Simulation summary

MS1 predicts that a S-for-C substitution (S_C) (site 3 of 3) in Ti₈C₅ (space group #166) (1-in-10 replacement) (remark: doubtful: the average over energy may be far from the value at the Fermi level itself, and can even change the other way) has a N(E) within ~0.4 eV of EF of 0.471 states/eV per atom.
DFT (r2SCAN) gives the RbPbTlBr₆ (11-20) surface (space group #149) (7.5 Å thick layer) an avg. NN distance rNN of 2.767 angstrom, a height difference between the highest and lowest nuclei in the film of 6.820 angstrom and a smallest interatomic separation of 2.566 angstrom.
PBEsol+DMFT gives a neutral Ir-site vacancy (V_Ir) in TiMnIrGe (space group #216) (simulation box of 32 atoms) a largest long-lived d-shell local moment in the paramagnetic state of 2.884 μ_B and a max. d-shell μ_inst of 3.181 μ_B.
hybrid DFT (HSE06) predicts that a 2D sheet of MnAlTe₄ (space group #10) (2-layer slab) (remark: doubtful: this k-mesh is coarse for a metal) has a WF of 5.44 eV.
PET-OMAD-S+D3(BJ) (machine-learned potential) gives Mg₄Hg₆Te₅S₃Se₂ (space group #5) a highest Γ-point phonon frequency of the simulation cell of 345.6 cm⁻¹ and a ΔH_mix relative to Mg₂Hg₃S₄Se (I-4m2) and Mg₂Hg₃Te₄Se (I-4m2) of 26.66 meV/atom.
ωB97X gives a Pd-for-Si substitution (Pd_Si) in chalcopyrite MgSiAs₂ (space group #122) (1-in-16 replacement) (remark: doubtful) a computed largest energy gap near the Fermi level of 4.311 eV and a computed gap between the highest occupied and lowest unoccupied levels of 4.311 eV. Measurements on undoped MgSiAs2 (I-42d) find a band gap of 1.83 eV.
N12 gives Ta₂RuCo₂Ni₃ (space group #38) (remark: doubtful) a V/N of 12.2 Å³ per atom.
DFT-PBEsol gives the Ti₃Zn₂Ga (100) surface (space group #65) (5.9 Å thick layer) a WF of 4.00 eV.